Simulation summary

Compound, Symmetry, System, Method, Result, expt.
Nb2Mn4O9, P-3c1, -, hybrid DFT (HSE06), calculated band gap 3.41 eV, -
InIr2B2, Cmmm, -, DFT (r2SCAN), V/N 12.3 Å3/atom, -
LuGe2, Cmcm, -, DFT-PBEsol, heat of formation -0.64 eV/atom, -
SnSc3N, Pm-3m, -, DFT (r2SCAN), crystal density 5.06 g/cm³; E_compound − E_competing phases -10 meV per atom; cohesive energy Ec 5.30 eV/atom; density of states at the Fermi energy 0.57 per eV per atom, -
In3SbSe6, P-1, (011) facet, r²SCAN+rVV10, E_surf 0.31 J/m^2, -
ScZr3N4, Cmmm, spin-orbit: if heavy, "phonons alone in r²SCAN, at 300 K", "intrinsic (phonon-limited) resistivity ρ at 300 K 16.58 micro-ohm cm; electron mean free path λ at 300 K (r2SCAN, with any SOC correction) 5.7 nm", -
Ta2CN, P4/mmm, -, "r²SCAN, from the optical spectrum", intraband plasma frequency 9.32 eV, -
Ti3SiN2, P63/mmc, -, "r²SCAN+DMFT at 600 K with no U on the anions, paramagnetic, from the conductivity under 0.5 eV", DMFT plasma energy from the partial conductivity sum rule with a cutoff of 0.5 eV 3.96 eV, -
SrZrO3, Pnma, -, DFT (r2SCAN), "electron-phonon coupling strength calculated with r2SCAN for 0.05 added electrons per atom 0.311; Allen-Dynes logarithmic average frequency ωln for n-type doping of 0.05 carriers per atom, calculated with r2SCAN 25.2 meV; superconducting critical temperature Tc at an electron doping of 0.05 per atom (anisotropic theory, r2SCAN) 0.2 K; superconducting critical temperature Tc with 0.05 added electrons per atom in r2SCAN 0.2 K", -
Zr2MgN3, Pnma, -, DFT (r2SCAN), V/N 11.6 Å3/atom, -
Bi2Ca2Sr2O, I4/mmm, -, hybrid DFT (HSE06), calculated band gap 1.35 eV, -
CdAg2GeTe3Se, Cm, -, "Meep, on r²SCAN+rVV10 with the gap of HSE06", WGP extinction ratio at 248 nm 37.1 dB; wire-grid polarizer transmittance at 248 nm 43 %, -
3R-MoTe2, R3m, "temperature: 900, bands: hse06, carriers: holes, doping: 19", "AMSET without the carriers' screening of phonons (r²SCAN's bands fitted to HSE06's, with spin-orbit coupling)", "thermoelectric power from AMSET for 10¹⁹ holes/cm³ at 900 K 527 uV/K; AMSET power factor S²σ at optimal hole doping at 900 K 55.4 μW/(cm K²); maximum p-type power factor along the best axis at 900 K from AMSET 80.5 μW/(cm K²); best-to-worst-axis S²σ ratio at 900 K from AMSET, at the hole concentration that maximises the best-axis S²σ 14.2; ZT_max (p-type, T = 900 K, κph assumed) 2.14", -
Ag2Se3, Fdd2, -, r²SCAN+rVV10, heat of formation 0.00 eV/atom, -
RuTi3, Immm, -, DFT (r2SCAN), V/N 15.7 Å3/atom, -
Sb3O4Cl, P2/c, -, r²SCAN+rVV10, heat of formation -1.42 eV/atom, -
Ga4Mg2La, Immm, -, DFT (r2SCAN), "electrical resistivity of a square nanowire 8 nm wide at 300 K (r2SCAN, with any SOC correction) 35.8 micro-ohm cm; τ_Drude (300 K, r2SCAN, SOC-corrected where applicable) 8.7 fs; phonon-limited resistivity at 77 K from the Ziman formula (r2SCAN, including any spin-orbit correction) 6.07 micro-ohm cm; unscreened plasma frequency ωp from the r²SCAN functional 4.07 eV; (1/ρ)(dρ/dT) of the phonon-limited resistivity at 300 K in r2SCAN with any SOC correction 0.354 % per K; resistivity along the most resistive direction divided by that along the least resistive (r²SCAN, any spin-orbit correction included) 3.73", -
TiBi2O5, Cmc21, -, G0W0 from r²SCAN (with r²SCAN's spin-orbit coupling added), "calculated min. direct gap (G0W0, incl. SOC) 4.03 eV; lowest direct bandgap relative to the fundamental bandgap (one-shot GW with spin-orbit interaction) 0.02 eV", -
InCu3O6, Cmmm, -, DFT (r2SCAN), maximum local moment m_max 0.92 Bohr magnetons; saturation magnetization 0.00 T; energy change from FM to the most stable non-FM ordering -49 meV per magnetic atom, -
Cu4Mo5O17, P-1, -, Boltzmann equation in r²SCAN+U, "relative contribution of phonon coherences to the lattice thermal conductivity at 300 K (BTE, r2SCAN+U) 40.55 %; mean relative phonon linewidth at 300 K (BTE, r2SCAN+U) 5.45 %", -
PtSi3P2, P1, -, a fit to the RPA's screening (on r²SCAN's bands), screening parameter μ 1.32 Å⁻¹, -
TiCrLaCaO6, Pc, -, "PBEsol, on the structure from r²SCAN+U", electronic dielectric constant calculated with PBEsol 7.28, -
magnesium chromite, Fd-3m, -, time-dependent r²SCAN, energy of the dominant peak in the electron energy-loss spectrum from time-dependent DFT 25.5 eV, -
changchengite (IrBiS), -, "temperature: 600, carriers: electrons, doping: 19", DFT (r2SCAN), "thermoelectric power factor (PF) anisotropy ratio, best/worst axis, with electron doping optimised for the best axis (AMSET, T = 600 K) 1.0; peak n-type ZT at 600 K with an assumed lattice thermal conductivity 1.59; CBM deformation potential E_def 4.5 eV; electronic dielectric constant supplied to AMSET 19.2", -
Mg4In2N, I41/amd, temperature: 300, "PET-OMAD, anharmonic (SCPH), on a structure that the potential relaxed and DFT didn't", "static frequency of the softest supercell mode at 300 K from SCPH with an MLIP 37 1/cm; static ω of the softest cell-doubling phonon (T = 300 K, SCPH, ML potential) 37 1/cm; anharmonicity measure σ including zero-point motion at 300 K from SCPH with a machine-learned potential 0.26; vibrational free energy at 300 K from SCPH with a machine-learned potential -9.4 meV per atom; SCPH stabilisation temperature with a machine-learned force field 0.0 K; anharmonicity measure σ^A at 300 K without zero-point motion (SCPH, machine-learned potential) 0.25", -
barium manganese arsenide, P-3m1, -, hybrid DFT (HSE06), calculated direct gap Eg^dir 1.72 eV; calculated Eg (with SOC) 0.77 eV, "BaMn2As2 (I4/mmm): band gap 0.86 eV (single crystal, infrared transmission)"
PbKBP2O8, Cc, -, hybrid DFT (HSE06), calculated direct gap Eg^dir 6.22 eV; calculated Eg (with SOC) 5.48 eV, -
VZn2N3, Cmc21, -, DFT (r2SCAN), "r2SCAN-BTE κl ∥ a at 300 K 27.16 W m-1 K-1; b-axis κl at T = 300 K obtained by solving the BTE with the r²SCAN functional 27.00 W m-1 K-1; lattice thermal conductivity κL in the c direction at 300 K from the phonon BTE with the r2SCAN functional 28.63 W m-1 K-1; phonon mean-free-path at a normalised accumulated thermal conductivity of 0.5 at 300 K (Peierls–Boltzmann equation, r²SCAN) 290.3 nm; average lattice thermal conductivity κL at 300 K without isotope scattering (Boltzmann transport equation, r2SCAN) 28.58 W m-1 K-1; four-phonon (4ph) share of scattering among the phonons responsible for heat transport at 300 K from the Peierls–Boltzmann equation in r2SCAN 6.1 %", -
CaAsP2, P-1, -, DFT (r2SCAN), heat of formation -0.72 eV/atom, -
Cd4OS3, Pmn21, -, DFT (r2SCAN), crystal density 5.13 g/cm³; E_compound − E_competing phases 37 meV per atom; cohesive energy Ec 2.88 eV/atom, -
CrTiC2, P63/mmc, -, DFT (r2SCAN), maximum local moment m_max 0.65 Bohr magnetons; saturation magnetization 0.00 T; magnitude of the spin polarization at the Fermi level 0.00 %; energy change from FM to the most stable non-FM ordering -7 meV per magnetic atom, -
Sn2HgMgP4, I-4, -, hybrid DFT (HSE06), calculated band gap 1.29 eV, -